Calculated properties

Crystal & Symmetry & System & measured & Functional & Remark & Result \\
\hline
Ru2BaC2 & #139 & - & - & PET-OMat-S (machine-learned potential) & - & elastic constant C44 15.65 GPa; Poisson's ratio (Voigt–Reuss–Hill average) 0.313; longitudinal wave speed cL in a polycrystal 4.826 km/s; transverse acoustic velocity vT in polycrystalline form 2.516 km/s; Debye temperature from elastic wave velocities 326.6 K \\
In2AlSb3 & I-4m2 & - & - & PET-OMAD-S (machine-learned potential) & - & Voigt–Reuss–Hill shear modulus 23.26 GPa; Young's modulus E in the Hill approximation 59.70 GPa; elastic constant C11 81.52 GPa; elastic constant C12 21.10 GPa; elastic constant C13 35.85 GPa; elastic constant C33 64.28 GPa \\
ZnBeGe2N4 & #82 & - & - & DFT (PBEsol) & without LO-TO splitting & maximum zone-center phonon frequency (no LO-TO splitting) 746 1/cm \\
germanium diselenide (GeSe2) & #60 & - & GeSe2 (P21/c): band gap 2.74 eV (at an unstated temperature) & r2SCAN meta-GGA & - & computed bandgap 0.00 eV \\
TiAg2Rb2Se4 & #21 & - & - & optB88-vdW & - & ΔHf -0.98 eV per atom \\
K3SbTe4 & I-43m & - & - & DFT (PBEsol) & doubtful: the gap is so narrow that the bands may be inverted & directional harmonic mean hole mass ⟨1/mh*⟩⁻¹ 0.817 m_e \\
Ge4SeTe3 & Cmmm & - & - & HSE06 hybrid DFT & doubtful & directional harmonic mean hole mass ⟨1/mh*⟩⁻¹ 0.025 m_e \\
BePb3Sn2Te6 & C2/m & - & - & DFT (PBEsol) & - & ΔHf -0.22 eV per atom \\
AlAuSe2 & #15 & - & - & DFT (PBEsol) & - & average electron effective mass 0.26 m_e \\
AgInTe2 & P-4m2 & - & AgInTe2 (I-42d): smallest direct gap 1.12 eV (300 K, absorption) & MS0 & doubtful: the gap is so narrow that the bands may be crossed or inverted & computed smallest valence-to-conduction band gap at the same k-point 0.018 eV \\
NiAs-type CuSn & #194 & +3% shear strain between [0001] and [11-20] & - & r²SCAN+SOC & - & density of states within about 0.2 eV of the Fermi energy 0.318 states/eV per atom; Fermi velocity averaged over the Fermi surface 11.60 10⁵ m/s; strain energy 2.811 meV/atom; stress in shear 1.611 GPa \\
V3Nb3C2N4 & #156 & - & - & MACE-MPA-0 (machine-learned potential) & - & ΔHf -0.80 eV per atom \\
Ru7Ta & #187 & - & - & WC & - & density of states within about 0.2 eV of the Fermi energy 0.874 states/eV per atom \\
CaNiCuSi & P63mc & - & - & PET-OMat-S (machine-learned potential) & - & atomic volume 17.4 Å³ per atom \\
Zr3Mg & #139 & +1.5% biaxial strain in the (001) plane, other dimensions held & - & DFT-LDA & doubtful: the average over energy may be far from the value at the Fermi level itself, and can even change the other way & density of states within about 0.2 eV of the Fermi energy 0.883 states/eV per atom \\
NbHfYO6 & #163 & - & - & r2SCAN meta-GGA & - & static dielectric constant 27.9 \\
Zn5SSe2Te2 & #160 & - & - & Stillinger-Weber (force field) & - & bulk modulus B 87 GPa \\
sphalerite zinc telluride & - & - & band gap 2.2 eV (cubic, 298 K) & DFT (PBEsol) & - & computed bandgap 1.24 eV \\
rock salt zinc oxide & #225 & - & ZnO (hexagonal): band gap 3.2 eV (300 K, direct) & r²SCAN50 & - & computed bandgap 6.65 eV \\
Cd3Pb2S3Te2 & #160 & - & - & revM06 & - & computed bandgap 2.02 eV \\
AgYSSe & #166 & - & - & DFT (PBEsol) & - & static dielectric constant 20.0 \\
ZnTeO4 & #13 & at 4 GPa & - & r²SCAN+D3(BJ)-ATM & - & atomic volume 10.8 Å³ per atom \\
ZnAu3 & #65 & on the lattice of Au3Ag & - & optB88-vdW & doubtful & Fermi velocity averaged over the Fermi surface 10.46 10⁵ m/s \\
Ti6N & P-31m & +1.5% biaxial strain in the (0001) plane & - & DFT (PBEsol) & - & computed bandgap 0.00 eV \\